Calculations on MgCdTe<sub>2</sub> in P-4m2, No. 115 (-0.8% uniaxial strain along [001]) with PBE (remark: without LO-TO splitting) yield a highest-frequency Γ mode without LO–TO splitting of 246 cm⁻¹.
Calculations on HfTi<sub>7</sub>Si<sub>8</sub> in Pm, No. 6 (-0.8% uniaxial strain along [100]) with PBE yield a DOS within ~0.4 eV of E<sub>F</sub> of 0.403 states/eV per atom, a ΔE vs. the undeformed cell of 0.810 meV per atom and a σ (uniaxial, tension positive) of -2.130 GPa.
With r2SCAN, we obtain for TaNbV<sub>3</sub>Mn in R3m, No. 160 (remark: doubtful: it includes the strain energy of another functional's geometry) an E<sub>form</sub> of -0.16 eV per atom.
Calculations on CaSrNF in R3m, No. 160 (-0.5% biaxial strain in the (0001) plane) with PBEsol yield a unit-cell edge length a of 3.601 angstrom, a lattice constant c of 17.84 angstrom, a ρ of 3.995 g/cm^3, a mean nearest-neighbor separation of 2.489 angstrom, a shortest bond length from F to its first coordination sphere of 2.628 angstrom and a longest F–neighbour distance in the first coordination sphere of 2.696 angstrom.
Experiment gives unstrained SiC (3C (zinc blende), F-43m) a highest zone-centre phonon of 797.5 cm⁻¹ (292 K, FTIR reflectance). With PBE, we obtain for 4H-SiC in P63mc (-0.75% biaxial strain in the (0001) plane) (remark: without LO-TO splitting) a highest-frequency Γ mode without LO–TO splitting of 902 cm⁻¹.
Calculations on a 2D sheet of ZnGeCl<sub>6</sub> with PBEsol yield an E<sub>vac</sub> − E<sub>VBM</sub> of 7.64 eV.
Calculations on WMo<sub>2</sub>GeSi<sub>5</sub> in Cm, No. 8 (-3.6% uniaxial strain along [010]) with WC yield a DOS within ~0.2 eV of E<sub>F</sub> of 0.103 states/eV per atom.
With PBEsol, we obtain for a 2D sheet of TaMoSeTe<sub>3</sub> an E<sub>form</sub> of -0.40 eV per atom.
With r2SCAN, we obtain for Ba2TiSnO6 in P4/mmm (+4.5% uniaxial strain along [110]) (remark: doubtful) a hole eff. mass (directional harmonic avg.) of 1.175 m₀.
With r2SCAN, we obtain for VFe<sub>2</sub>Sn in Fm-3m, No. 225 (remark: not the ground state; doubtful) an elastic constant C<sub>12</sub> of 133.1 GPa, an elastic constant C<sub>44</sub> of 60.22 GPa, a highest spin moment of any atom of 2.459 μ_B and a Poisson's ratio (Voigt–Reuss–Hill average) of 0.429.
With PBE, we obtain for Hf2ZrTiO8 in P-42m (+1.6% uniaxial strain along [100]) a ΔE vs. the undeformed cell of 2.160 meV per atom and a σ (uniaxial, tension positive) of 3.825 GPa.
With PBE, we obtain for SbNbO4 in Cmmm (remark: doubtful: the gap is so narrow that the bands may be inverted) a hole eff. mass (directional harmonic avg.) of 0.859 m₀.
Calculations on a 2D sheet of lanthanum(II) bromide (LaBr<sub>2</sub>) (+2% biaxial strain in its plane) with r²SCAN+D3(BJ) yield a DOS within ~0.2 eV of E<sub>F</sub> of 1.533 states/eV per atom.
Calculations on ScGaAl<sub>2</sub>O<sub>6</sub> in P-3m1, No. 164 with r2SCAN (remark: without LO-TO splitting) yield a highest-frequency Γ mode without LO–TO splitting of 771 cm⁻¹.
With GFN1-xTB (tight binding), we obtain for In<sub>4</sub>PAs<sub>2</sub>Sb in P3m1, No. 156 (remark: without LO-TO splitting) a highest-frequency Γ mode without LO–TO splitting of 329 cm⁻¹.
Calculations on Li<sub>8</sub>BaSrB<sub>4</sub>O<sub>12</sub> in Cmmm, No. 65 with PBE yield a V/N of 11.4 Å^3/atom.
With PBE, we obtain for TiTaN in Cmmm, No. 65 an E<sub>form</sub> of -1.07 eV per atom.
Calculations on Zn6As3BrCl2 in P31m with HSE03 yield a calculated E<sub>gap</sub> of 0.00 eV.
With PET-OMat-S (machine-learned potential), we obtain for Mg2LaPd9 in R-3m (remark: without LO-TO splitting) a highest-frequency Γ mode without LO–TO splitting of 286 cm⁻¹.
Calculations on TiCoIrAl in P4mm, No. 99 (on the lattice of TiCoNiAl) with vdW-DF-cx yield a DOS within ~0.2 eV of E<sub>F</sub> of 0.595 states/eV per atom and a mean carrier speed at the Fermi energy of 2.673 10⁵ m/s.
Measurements on GeO2 (P3221) find a highest zone-centre phonon of 960 cm⁻¹ (Raman). With LDA, we obtain for alpha-quartz GeO2 in P3221 (remark: without LO-TO splitting) a highest-frequency Γ mode without LO–TO splitting of 914 cm⁻¹.
Experimentally, unstrained LiTaO3 (R3c) has a smallest direct gap of 4.9 eV (298 K). Calculations on ferroelectric LiTaO3 in R3c (+1.5% biaxial strain in the (0001) plane) with PBEsol yield a calculated minimum direct energy gap of 3.674 eV.
Calculations on Zr4Cr2C3N3 in P4mm (spins ferromagnetic) with PBE yield a net spin moment of 0.40 μ_B/atom.
Calculations on HfTi<sub>3</sub>O<sub>8</sub> in C222, No. 21 (at 4 GPa) with PET-MAD-S 1.6 (machine-learned potential) yield a V/N of 11.8 Å^3/atom.
Experiment gives SbI3 (hexagonal, R-3) a density of 4.85 g/cm³ (297 K). With r²SCAN+D3(BJ), we obtain for antimony(III) iodide (SbI<sub>3</sub>) in P6<sub>3</sub>, No. 173 a ρ of 4.791 g/cm^3, a mean nearest-neighbor separation of 2.802 angstrom, a unit-cell edge length a of 7.487 angstrom, a lattice constant c of 7.175 angstrom and an average of the 3 shortest interatomic distances from the Sb site of 2.802 angstrom.
In the lab, unstrained NaMgAs (P4/nmm) shows a volume of 23.26 Å³/atom (diffraction). Calculations on NaMgAs in P4/nmm, No. 129 (+1.5% uniaxial strain along [001]) with PBE yield a V/N of 23.6 Å^3/atom.
With PET-OMAD-S (machine-learned potential), we obtain for TiSiC<sub>2</sub> in P3m1, No. 156 (P3m1 order with 25% unlike pairs) a V/N of 11.6 Å^3/atom.
With HSE06, we obtain for Mo<sub>2</sub>SSe<sub>3</sub> in Pmn2<sub>1</sub>, No. 31 (-1.6% biaxial strain in the (001) plane) a calculated E<sub>gap</sub> of 1.42 eV.
When unstrained ZnS (4H, P63mc) is measured, the band gap is 3.85 eV. With AM05, we obtain for 4H-ZnS in P63mc (+0.8% biaxial strain in the (0001) plane) a calculated E<sub>gap</sub> of 2.44 eV.
Calculations on elemental tin (Sn) in R-3, No. 148 with WC yield a DOS within ~0.2 eV of E<sub>F</sub> of 0.226 states/eV per atom.
With PBE+D3(BJ), we obtain for HgO in P3221 (+1.5% uniaxial strain along [1-100]) a ΔE vs. the undeformed cell of 0.422 meV per atom and a σ (uniaxial, tension positive) of 0.543 GPa.
Calculations on SrCaSTe in R3m, No. 160 (+2% uniaxial strain along [0001], other dimensions held) with PBE yield a mean nearest-neighbor separation of 3.058 angstrom, a shortest bond length from S to its first coordination sphere of 2.994 angstrom and a longest S–neighbour distance in the first coordination sphere of 3.072 angstrom.